* YPdAl (P6̄2m), cell parameters taken from YCuAl: DFT-PBEsol density of states within about 0.2 eV of the Fermi level 0.690 states/eV per atom
* SnSi₅Ge₆ (C2): DFT-r2SCAN (remark: without LO-TO splitting) highest zone-center phonon 408 cm⁻¹
* CdZnSiO₄ (Pmma): HSEsol computed smallest direct gap 2.587 eV
* MoSnS₂Te₂ (P6̄m2): rev-vdW-DF2 density 6.254 g/cm³, mean distance to the nearest neighbour 2.687 Å, lattice constant a 3.582 Å, lattice constant c 12.76 Å, mean distance from the Mo site to its 6 nearest neighbours 2.739 Å
* PbZnTe₂ (R3̄m): PET-MAD-S 1.6 (machine-learned potential) lowest optical phonon at the zone centre (negative if imaginary) -47.44 cm⁻¹
* Fe₂CoPt (Pmm2), (001)-plane biaxial strain: +0.8%: MACE-MPA-0 (machine-learned potential) volume 12.9 Å³ per atom
* Eu₂SeTe (R3̄m), (0001)-plane biaxial strain: -0.8%: DFT-PBE mean Fermi velocity 1.438 10⁵ m/s, largest spin moment on one atom 6.603 μB, energy relative to the unstrained cell 1.078 meV/atom, mean in-plane stress, positive in tension -0.560 GPa
* CdP2O6 (C2/c): MACE-MPA-0 (machine-learned potential) volume 13.6 Å³ per atom; vs measured: CdP2O6 (Pbca): volume = 12.86 Å³/atom (diffraction)